Computed values

At the PBEsol level, tetragonal NbVNi12In2 [I4/mmm] shows a computed VBM–CBM gap of 0.00 eV.
According to r2SCAN, orthorhombic BaPbMnO4 [Fmm2] (in the unit cell of BaCaMnO4) has a computed VBM–CBM gap of 0.35 eV.
At the AM05 level, hexagonal CsY2TlTe4 [P-6m2] ((0001) biaxial strain, ε∥ = +2.4%, ε⊥ = 0) shows a computed VBM–CBM gap of 1.21 eV.
According to HSE06, CoNi4Cu3 [P2/m] (+2% biaxial strain in the (001) plane) has a computed VBM–CBM gap of 0.00 eV.
At the r2SCAN level, ZrNiGe4 [P4/mmm] (+2% biaxial strain in the (001) plane, other dimensions held) shows a computed VBM–CBM gap of 0.00 eV.
At the HSE06 level, monoclinic CoPdZrSi2 [C2] shows a computed VBM–CBM gap of 0.00 eV.
According to LDA, C4H4BI3N2 [P-1] has a computed VBM–CBM gap of 1.38 eV.
According to sX-LDA, orthorhombic CuAgAl2Te4 [Aem2] has a computed VBM–CBM gap of 0.71 eV.
At the HSE12s level, rhombohedral Sc4PtNi2Al [R-3m] ((0001) biaxial strain, ε∥ = -1.5%, ε⊥ = 0) shows a computed VBM–CBM gap of 0.00 eV.
According to HISS+SOC, orthorhombic Cd2Sn2Se3Te [Amm2] has a computed VBM–CBM gap of 0.00 eV.
At the HSE03 level, TiTe2 [P63/mmc] shows a computed VBM–CBM gap of 0.00 eV. When TiTe2 (P-3m1) is measured, the band gap is 0 eV (metallic, no gap).
According to r2SCAN, cubic CrAl [Fd-3m] (+3% biaxial strain parallel to (110)) has a computed VBM–CBM gap of 0.25 eV.
According to HSE06, rhombohedral Al3B4N6As [R3m] has a computed VBM–CBM gap of 0.00 eV.
At the GW (G0W0@r2SCAN) level, a free-standing 2D crystal of Sn2SeTe (+2.4% equibiaxial in-plane strain) shows a computed VBM–CBM gap of 1.27 eV.
According to rVV10, rhombohedral Ta4MoS10 [R3m] has a computed VBM–CBM gap of 0.00 eV.
According to r2SCAN, tetragonal SrEuPd4Sn4 [P4mm] has a computed VBM–CBM gap of 0.00 eV.
At the PBEsol+DMFT level, orthorhombic TiCo3Al5 [Imm2] shows a computed VBM–CBM gap of 0.00 eV.
According to PBEsol, monoclinic Ag2Sb2SeS5 [Cm] (at 1.5 GPa) has a computed VBM–CBM gap of 0.00 eV.
According to r2SCAN, tetragonal Ba2CaReO6 has a computed VBM–CBM gap of 0.00 eV.
At the r2SCAN level, monoclinic Ba3SrPd4Te4 [C2] (+1.5% biaxial strain parallel to (010)) shows a computed VBM–CBM gap of 0.28 eV.
According to PBEsol, monoclinic Sr2ZrPbO6 [C2/m] has a computed VBM–CBM gap of 2.19 eV.
At the LDA level, triclinic C16H4Cl4N4 [P-1] (+1% biaxial strain parallel to (010)) shows a computed VBM–CBM gap of 1.53 eV.
At the r2SCAN-L level, tetragonal Ba2FeF6 [I4/mmm] (spin-restricted) shows a computed VBM–CBM gap of 0.66 eV.
At the HLE17 level, monoclinic Be2HgSe3 [Cc] shows a computed VBM–CBM gap of 2.24 eV.